Task: estimate the DFT (LDA) result for the (11-20) surface of AgRu (space group R-3m) (9.5 Å film).
Answer: WF 4.5 eV

Q: What does DFT (PBEsol) give for a neutral Pt-on-Au antisite (next to 5 Ag, 7 Au and 1 Pt) in PtAu8Ag6 (space group R-3) (30-atom cell)?
A: The DOS near EF (about ±0.4 eV) is 0.299 states/eV per atom.

Q: What does PBEsol+D3 give for the (100) surface of CdZn2SeTe2 (space group I-4m2) (10.7 Å film)?
A: The VBM depth below vacuum is 5.3 eV.

Q: What does AM05 give for the neutral Ga_Al defect in Al2GaInP4 (space group I-42m, No. 121) (supercell size: 40 atoms, reference: pure elements) (remark: doubtful: it includes the strain energy of another functional's geometry)?
A: The ΔEf is 0.3 eV.

Q: What does DFT (PBEsol) give for AsCZr3 (space group Cmcm, No. 63)?
A: The formation enthalpy is -1.1 eV/atom.

Measurements on B4Mn (C2/m) find a volume of 7.33 Å³/atom (diffraction).
Task: estimate the hybrid DFT (HSE06) result for B4Mn (space group Pnnm, No. 58).
Answer: volume 7 Å³ per atom

Q: What does DFT (r2SCAN) give for RuV2 (space group P-3m1, No. 164)?
A: The lattice parameter along the a axis is 4.210 Å and the c lattice constant is 5.156 Å.

Q: What does DFT (PBEsol) give for the neutral V_Rh defect in CMgNiRh2 (space group P4/mmm, No. 123) (30-atom simulation cell) (remark: doubtful: the average over energy may be far from the value at the Fermi level itself, and can even change the other way)?
A: The DOS near EF (about ±0.4 eV) is 0.418 states/eV per atom.

Task: estimate the HSEsol result for the Mo_Ti defect in AlSnTi2 (space group P4/mmm, No. 123) (sublattice concentration 1/16).
Answer: DOS near EF (about ±0.4 eV) 0.464 states/eV per atom

Task: estimate the N12 result for the C_N defect in AuHf3N (space group R-3m, No. 166) (sublattice concentration 1/7) (remark: doubtful: it includes the strain energy of another functional's geometry).
Answer: substitutional energy 1.4 eV

Experiment gives CsCuO (Ama2) a volume of 25.60 Å³/atom (diffraction).
Task: estimate the DFT (PBEsol) result for CsCuO (space group I4/mmm, No. 139).
Answer: volume 24 Å³ per atom

Q: What does hybrid DFT (HSE06) give for the (010) surface of Na2TiNi2S4 (space group C2/m) (3.5 Å film)?
A: The VBM depth below vacuum is 5.5 eV.

Task: estimate the DFT (PBEsol) result for the (100) surface of Tl2HgGeTe4 (space group I-42m) (12.5 Å film).
Answer: electron affinity χ 4.7 eV

Q: What does hybrid DFT (HSE06) give for the (010) face of AlAu4Pd (space group Amm2, No. 38) (4.0 Å thin film) (remark: doubtful)?
A: The DOS near EF (about ±0.2 eV) is 0.362 states/eV per atom.

Q: What does DFT (r2SCAN) give for La substituting for Sr in Sr2TiTaO6 (space group Fm-3m) (1 in 8)?
A: The lattice parameter along the a axis is 7.957 Å, the average nearest-neighbor distance at the 12-coordinate dopant site is 2.776 Å and the relative change in volume per atom is 0.275 %.

Q: What does HISS give for the Au_Co defect in CoLa5Sn (space group P4/mmm, No. 123) (sublattice concentration 1/4)?
A: The DOS near EF (about ±0.4 eV) is 0.881 states/eV per atom.